Computed values

Crystal  Symmetry  System  experiment  Functional  Remark  Result
O6 Ru1 Sr2 Ti1  I4/m, #87  [001] axis strained uniaxially by +3%  -  PBEsol  -  net moment 0.20 μB/atom
La3BiAl2O9  P4/mmm  -  -  MACE-MPA-0 (machine-learned potential)  without LO-TO splitting  top optical phonon 802 cm-1
cubic perovskite PbSnO3  Pm-3m, #221  -  PbSnO3 (phase not stated): density = 8.1 g/cm³  PBEsol  -  lattice constant a 4.066 Å; density 9.234 g/cm³; mean distance to the nearest neighbour 2.202 Å
IrMoO5  Amm2  -  -  PBE  -  lattice constant a 3.784 Å; lattice constant b 3.944 Å; lattice constant c 12.47 Å; density 6.568 g/cm³; mean distance to the nearest neighbour 1.897 Å; shortest distance from O to its first shell of neighbours 1.783 Å
B1 Ga2 Pt3 Ti3  Amm2, #38  -  -  PET-OMat-S (machine-learned potential)  -  lowest optical phonon at the zone centre (negative if imaginary) 19.41 cm⁻¹
Hf1 S1 Se1  P3m1, #156  [0001] axis strained uniaxially by +4.5%  -  LDA  -  lowest optical phonon at the zone centre (negative if imaginary) 106.3 cm⁻¹
Al4 Au1 Cu1  Cccm, #66  -  -  PBE  -  energy of formation -0.20 eV/atom
GeSi3  P3m1  at 4 GPa  -  HSE06  -  calculated band gap 0.85 eV
Al1 Ga2 N5 Y2  R3m, #160  -  -  SevenNet-0 (machine-learned potential)  -  volume 11.5 Å³/atom
vacancy-ordered double perovskite Rb2SnCl6  -  [110] axis strained uniaxially by +1.5%  -  AM05  -  mean electron mass 0.56 m_e
Fe2Ni  I4/mmm  +0.8% biaxial strain in the (001) plane  -  PBE  -  density of states within about 0.2 eV of the Fermi level 0.815 states/eV per atom; mean Fermi velocity 3.507 10⁵ m/s; spin polarisation near the Fermi level -46.82 %; largest spin moment on one atom 2.572 μB; energy relative to the unstrained cell 1.012 meV/atom; mean in-plane stress, positive in tension 1.909 GPa
Ba2 Bi1 S6 Ta1  Fm-3m, #225  at 8 GPa  -  PBEsol  -  volume 23.7 Å³/atom
I1 Mo1 P1  P-6m2, #187  -  -  rev-vdW-DF2  -  net moment 0.35 μB/atom
As1 In7 P6  R3m, #160  +0.8% equibiaxial strain in (0001)  -  PET-OMat-S (machine-learned potential)  -  volume 27.2 Å³/atom
La1 Na1 O4 V1  I4mm, #107  AFM, alternating (001) planes  -  PBE  -  net moment 0.00 μB/atom
Be3 C2 Ge1  P6_3/mmc, #194  -  -  PET-OMat-S (machine-learned potential)  -  volume 9.0 Å³/atom
Mo1 Se3 Te1 W1  P3m1, #156  -  -  PBE+D3(BJ)  -  volume 20.8 Å³/atom
rutile TiO2  P42/mnm  -1.5% biaxial strain in the (001) plane  unstrained TiO2 (rutile, P42/mnm): a = 4.593 Å, density = 4.26 g/cm³ (specific gravity)  PBE  -  lattice constant a 4.577 Å; lattice constant c 2.998 Å; density 4.224 g/cm³; mean distance to the nearest neighbour 1.962 Å; shortest distance from O to its first shell of neighbours 1.962 Å; longest distance from O to its first shell of neighbours 1.970 Å
Al1 Co2 Nb1  P4/mmm, #123  -  Al1 Co2 Nb1 (Fm-3m): ordered moment = 0.67 μB (for Co)  PBEsol  -  elastic constant C44 101.0 GPa; largest spin moment on one atom 0.737 μB
Pb3 Sb1  Pm, #6  -  -  PBEsol  doubtful  density of states within about 0.2 eV of the Fermi level 0.480 states/eV per atom
Cd3 Hg1 S3 Se1  P3m1, #156  +2.4% shear deformation between [1-100] and [11-20]  -  PBE  doubtful: the gap is so narrow that the bands may be crossed or inverted  calculated band gap 0.08 eV
H2 Pd2 Th1  P6/mmm, #191  -  -  PBEsol  -  volume 13.2 Å³/atom
Cd2 Se1 Te1  R3m, #160  +2% biaxial (0001) strain at constant perpendicular cell length  -  PBE  -  energy relative to the unstrained cell 7.117 meV/atom; mean in-plane stress, positive in tension 1.652 GPa
As1 Ga1 In1 P1  R3m, #160  -  -  PET-MAD-S 1.6 (machine-learned potential)  without LO-TO splitting  top optical phonon 320 cm-1
h-BN  P6_3/mmc, #194  +5.4% shear deformation between [1-100] and [11-20]  -  rev-vdW-DF2  -  energy relative to the unstrained cell 27.73 meV/atom; shear stress 18.29 GPa
hexagonal Ni2In  P6_3/mmc, #194  -  -  PBEsol  doubtful: it includes the strain energy of another functional's geometry  energy of formation -0.02 eV/atom
Ba2 Hf3 O9 Pb1  P4/mmm, #123  -0.75% equibiaxial strain in (110)  -  PBE  -  strain normal to the (110) plane 0.518 %
Cs2AuAsI6  P4/mmm  -  -  r²SCAN  -  energy of formation -0.93 eV/atom
S5 Te1 Zn6  P3m1, #156  -  -  PBE0  -  calculated band gap 1.76 eV
Pb1 Te4 Zr1  Cmc2_1, #36  cell parameters taken from ZrGeTe4  -  optB88-vdW  -  density of states within about 0.4 eV of the Fermi level 0.239 states/eV per atom
Zr2TiPdSi4  Pm  -  -  PET-MAD-S 1.6 (machine-learned potential)  without LO-TO splitting  top optical phonon 434 cm-1
Ca1 Ga2  P6_3/mmc, #194  +2% equibiaxial strain in (0001)  -  PBEsol  -  density of states within about 0.2 eV of the Fermi level 0.141 states/eV per atom; energy relative to the unstrained cell 6.709 meV/atom; mean in-plane stress, positive in tension 2.583 GPa